Calculated properties

crystal	symmetry	experimental value	theory	result
orthorhombic sodium plutonium bromide (Na2PuBr6)	#58	-	r2SCAN+rVV10 shifted to the HSE06 gap	real part of the refractive index for E ∥ a at 589 nm 1.95; real part of the refractive index for E ∥ b at 589 nm 2.08; refractive index along the c axis at 589 nm 1.94
K2Cu2ThSe4	C2/m	-	r2SCAN+rVV10 shifted to the HSE06 gap	computed excess of the optical onset over the energy gap 0.64 eV; direct absorption edge (α = 10 μm⁻¹) 3.14 eV; direct optical absorption coefficient α at λ = 589 nm 0.70 per μm; photovoltaic efficiency limit of a 0.5 μm film from direct optical transitions 14.9 %
tetragonal KO5S2Ti2Y2	#123	-	r2SCAN	μ_0M_s 0.057 T; P(E_F) 100 %
tau-manganese aluminum	#123	-	r2SCAN	400–700 nm absorption cross section per volume of a sphere in water in the small-particle limit 16 μm²/μm³; 700–1350 nm absorption cross section per volume of a sphere in water in the small-particle limit 5.0 μm²/μm³
tetragonal iron aluminum oxide (Fe2AlO4)	#119	-	r2SCAN+U	average partial charge on iron by Bader partitioning 1.72 e; average partial charge on aluminum by Bader partitioning 2.56 e; average partial charge on oxygen by Bader partitioning -1.50 e
cubic strontium manganese trioxide	#221	SrMnO3 (4H hexagonal perovskite, P63/mmc): band gap 2.5 eV (film, UV-Vis transmission)	HSE06	computed VBM–CBM gap 1.91 eV
tetragonal francium technetium oxide (Fr4TcO5)	#79	-	r2SCAN	onset of opposite-spin states below the top of the valence band 1.50 eV; conduction band edge splitting ΔE_c between spin channels 0.26 eV
orthorhombic AcBr2I	#63	-	r2SCAN+rVV10 shifted to the HSE06 gap	static refractive index n(0) 2.10; high-frequency dielectric constant 4.42; RI at 589 nm 2.17; long-wavelength birefringence 0.060; birefringence Δn at 589 nm 0.068; V-number 25
tetragonal F2I2SrYb	#99	-	r2SCAN+rVV10 shifted to the HSE06 gap	static refractive index n(0) 1.86; high-frequency dielectric constant 3.45; RI at 589 nm 1.90; long-wavelength birefringence 0.068; birefringence Δn at 589 nm 0.075; V-number 28
hexagonal strontium palladium aluminum silicide (Sr3PdAl3Si2)	#189	-	r2SCAN	real part of the dielectric constant at a wavelength of 633 nm 4.0; imaginary part of the dielectric constant at a wavelength of 633 nm 26
tetragonal lanthanum magnesium rhodium germanide (La2MgRh3Ge4)	#115	-	r2SCAN	main component V_zz of the EFG tensor at La 5.72 ×10²¹ V/m²; EFG asymmetry parameter η at the La site 0.43; modulus of the lanthanum nuclear quadrupole coupling e²Qq/h 28.5 MHz; highest La NQR frequency 5.99 MHz; main component V_zz of the EFG tensor at Mg 0.19 ×10²¹ V/m²; EFG asymmetry parameter η at the Mg site 0.00
orthorhombic dicesium telluride	#62	-	r2SCAN+rVV10	nearest-neighbour bond length d(Cs–Te) 3.72 Å